HISS predicts that tetragonal CaTiAu₂Ge [No. 119] has a calculated bandgap of 0.00 eV.
HSE12 gives LaInS2 [R-3m] a calculated bandgap of 0.78 eV.
r2SCAN+D3(BJ) gives triclinic PdSe₂Br₂Cl₄ [No. 2] (under 6 GPa) (remark: doubtful: the cells may differ in a second way, such as a distortion that only some of them made, so their differences needn't come from the stated change) a calculated bandgap of 1.28 eV.
MN15 predicts that InGaSSe [Cm] has a calculated bandgap of 3.47 eV.
DFT-HSE06 predicts that orthorhombic Au₃Zn₂Al [No. 65] has a calculated bandgap of 0.00 eV.
HISS gives trigonal In₂AlN₂P [No. 156] a calculated bandgap of 0.00 eV.
DFT-HSE06 predicts that cubic RhZnCu₄ [No. 216] has a calculated bandgap of 0.00 eV.
r2SCAN+SOC predicts that tetragonal Li₂ZnGeSe₄ [No. 121] has a calculated bandgap of 1.59 eV. Experiment gives Li2ZnGeSe4 (Pc) a band gap of 2.5 eV (powder, diffuse reflectance).